Calculated properties

DFT-r2SCAN run on Rb2Bi4Se7 in P21/m, neutral Se vacancy finished: net moment change per monovacancy (ΔM_vac) = 0.00 μB
DFT-r2SCAN run on TaPd5Be4 in P4/mmm, No. 123 finished: density = 10.30 g/cm³, formation energy ΔEcp relative to the most competing phases = 5 meV per atom, energy of cohesion = 4.90 eV atom⁻¹, total DOS at the Fermi energy = 0.34 per eV per atom
DFT-r2SCAN run on Cu16Cd7ZnSi8S32(100) slab in Cm, No. 8 finished: surface energy = 0.25 J/m²
DFT-r2SCAN run on Ta2Cu in I4/mcm, No. 140 finished: density = 14.86 g/cm³, energy of cohesion = 6.57 eV atom⁻¹, total DOS at the Fermi energy = 0.614 per eV per atom
r2SCANh run on PbTeSe3 in Pnma, No. 62 finished: magnetic moment = 0.00 μB per atom
DFT-r2SCAN run on Ta63MoN64 in I4/mmm, No. 139 finished: average volume per atom = 10.8 Å³ per atom
r2SCAN, against HSE06's band edges run on Cu2InAlSeS3 in P1, No. 1, antimony on the selenium site finished: acceptor ionization energy ΔEA from the valence band edge = 1.26 eV, depth of the defect's deepest level from the nearer band edge = 0.61 eV
the study of doping limits (r2SCAN+rVV10, against HSE06's band edges) run on ZnBe3Te4 in I-42m, No. 121 finished: VBM-referenced Fermi energy at the hole-doping limit = -0.85 eV, depth of the n-type pinning level below the bottom of the conduction band = 0.831 eV
DFT-r2SCAN run on monoclinic lanthanum orthotantalate finished: calculated minimum vertical gap between the valence and conduction bands = 4.09 eV
the study of adsorption in HSE06 (starting from r2SCAN's structures) run on ScHfSb in P4/nmm, (001) surface finished: DFT-HSE06 adsorption energy of atomic hydrogen = -0.092 eV
G0W0 with spin-orbit coupling run on Cd2ZnTe3 in Cc finished: calculated band gap = 1.72 eV
r2SCAN+rVV10 run on ScHfRu2(110) slab in Fm-3m, No. 225 finished: electron work function = 4.30 eV
DFT-r2SCAN run on YGa7(BF4)8 in I-42m, No. 121 finished: density = 2.51 g/cm³, formation energy ΔEcp relative to the most competing phases = 123 meV per atom, energy of cohesion = 4.74 eV atom⁻¹
r2SCAN+rVV10 run on HgCd4Ga2Se8 in I-4m2, No. 119 finished: shear modulus G = 17 GPa, Young's modulus E = 45 GPa
DFT-r2SCAN run on Li8TaNb7O24 in R3, No. 146 finished: density = 4.73 g/cm³, formation energy ΔEcp relative to the most competing phases = 34 meV per atom, energy of cohesion = 6.13 eV atom⁻¹
r2SCAN+rVV10 run on pyrochlore neodymium zirconium oxide finished: K0 = 179 GPa; vs measured: bulk modulus = 145 GPa (powder, high-pressure X-ray diffraction)
DFT-r2SCAN run on Sr7Mg16TiO24 in Fmm2, No. 42 finished: shear modulus G = 71 GPa, Young's modulus E = 176 GPa
DFT-r2SCAN run on AcIr6Si4 in P-6m2, No. 187 finished: formation enthalpy = -0.82 eV atom⁻¹
DFT-r2SCAN run on IrIn6(103) slab in P4/mmm, No. 123 finished: surface energy = 0.50 J/m²
DFT-r2SCAN run on Y4HfN5 in I4/m, neutral N vacancy, N-rich finished: formation energy = 4.24 eV
the study of a defect (r2SCAN+rVV10, against HSE06's band edges) run on MgHgSeS in R3m, No. 160, silver on the magnesium site finished: ΔHf of the defect at EF = E_VBM + Eg/2 in its most favorable growth limit = -0.07 eV
r2SCAN+rVV10 run on Ag7Sn in Fm-3m, No. 225 finished: surface energy of the most stable facet and termination = 0.83 J/m²
GW (G0W0 from HSE06) run on rhombohedral LaAlO3 in R-3c, start: HSE06 finished: calculated band gap = 6.31 eV; vs measured: band gap = 5.6 eV (single crystal, optical measurement)
DFT-r2SCAN run on Pd3S4(111) slab in Fd-3m, No. 227 finished: electron work function = 5.13 eV
DFT-r2SCAN run on NiPdSi2 in Pmc2_1, No. 26 finished: shear modulus G = 77 GPa, Young's modulus E = 201 GPa
DFT-HSE06 run on Ga8Sb7P in F-43m, No. 216 finished: average volume per atom = 27.8 Å³ per atom
r2SCAN0 run on ScHf7O16 in Fm-3m, No. 225 finished: average volume per atom = 10.7 Å³ per atom
r2SCAN+rVV10 run on CdAlSbTe in Pmm2, No. 25, neutral tellurium vacancy finished: net moment change per monovacancy (ΔM_vac) = 0.00 μB
r2SCANh run on Hg2CdSe3 in Cc finished: average volume per atom = 29.1 Å³ per atom
DFT-r2SCAN run on LaIr2Si2 in P4/nmm, No. 129 finished: formation enthalpy = -1.10 eV atom⁻¹
DFT-HSE06 run on CuAu-I ordered InGaAs2 in P-4m2, No. 115 finished: calculated minimum vertical gap between the valence and conduction bands = 0.62 eV, calculated band gap including spin-orbit coupling = 0.49 eV, density = 5.42 g/cm³, formation energy ΔEcp relative to the most competing phases = 22 meV per atom; vs measured: Ga0.5In0.5As (alloy, F-43m): band gap = 0.75 eV
DFT-r2SCAN run on BaTe2O6 in Cmcm finished: average volume per atom = 14.7 Å³ per atom